cubic calcium zirconium trioxide, at 1.5 GPa by GW (G0W0 from PBE) → computed minimum direct energy gap 5.374 eV
In3GaSe3S, sheet, -1.5% biaxial strain in its plane by HSE06 → computed minimum direct energy gap 2.544 eV
Al3Ga3In2N8 [Pm], -1% biaxial strain in the (001) plane by PBEsol → computed minimum direct energy gap 1.050 eV
rutile magnesium difluoride [P42/mnm], at 2.5 GPa by PBEsol+D3(BJ) → computed minimum direct energy gap 7.136 eV [experiment: MgF2 (P42/mnm) at ambient pressure: band gap 12.4 eV (reflectance)]
Mo2W2S7Se [Pm] by PBE+D3(BJ) → computed minimum direct energy gap 1.350 eV
GaS, sheet by PBE → computed minimum direct energy gap 2.513 eV
lead zirconate titanate 50/50 (Pb2ZrTiO6) [P4/mmm] by PBE → computed minimum direct energy gap 1.711 eV
wurtzite InN [P63mc] by mBJ → computed minimum direct energy gap 0.857 eV [experiment: band gap 0.7 eV (photoluminescence)]
B3AlIn2N6 [P31m] by r²SCAN → computed minimum direct energy gap 2.441 eV
AlIn2As3 [Pm], -1.2% uniaxial strain along [100] by MS2 → computed minimum direct energy gap 0.707 eV
half-Heusler titanium nickel stannide by TASK → computed minimum direct energy gap 1.494 eV
Al2ScLaO6 [P4/mmm] by HSE06 → computed minimum direct energy gap 4.127 eV
10H-zinc monosulfide, -0.5% uniaxial strain along [11-20] by PBE0@PBE → computed minimum direct energy gap 4.080 eV [experiment: unstrained ZnS (cubic, F-43m): band gap 3.8 eV (single crystal)]
wurtzite gallium mononitride [P63mc], +2% uniaxial strain along [0001] by PBE+D3(BJ)+SOC → computed minimum direct energy gap 1.863 eV [experiment: unstrained GaN (wurtzite, P63mc): band gap 3.5 eV (300 K)]
NbTaNa2O6 [P4/m] by HSE06@PBE → computed minimum direct energy gap 4.100 eV
CdK2Se2O6 [R-3m], +0.5% biaxial strain in the (0001) plane by HSE06@PBE → computed minimum direct energy gap 5.300 eV
In3Sc4N7 [R-3m], +2% biaxial strain in the (0001) plane by AM05 → computed minimum direct energy gap 1.600 eV
Ca2H3NO6 [P-62m] by r²SCAN → computed minimum direct energy gap 3.917 eV
WMoS3Se [P3m1] by rev-vdW-DF2 → computed minimum direct energy gap 1.047 eV
delafossite CuInO2 [R-3m] by r²SCAN → computed minimum direct energy gap 1.154 eV
TiZrHf2O8 [C222] by HSE06+D3(BJ)-ATM → computed minimum direct energy gap 4.626 eV
ordered W0.75Mo0.25Se2 [P-6m2], -1% biaxial strain in the (0001) plane by rVV10 → computed minimum direct energy gap 1.393 eV
fluorite titanium(IV) oxide [Fm-3m] by GW (G0W0 from LDA) → computed minimum direct energy gap 2.952 eV [experiment: TiO2 (anatase, I41/amd): smallest direct gap 3.5 eV]
NbLaBa2O6 [C2/m] by HSE06@PBE → computed minimum direct energy gap 5.072 eV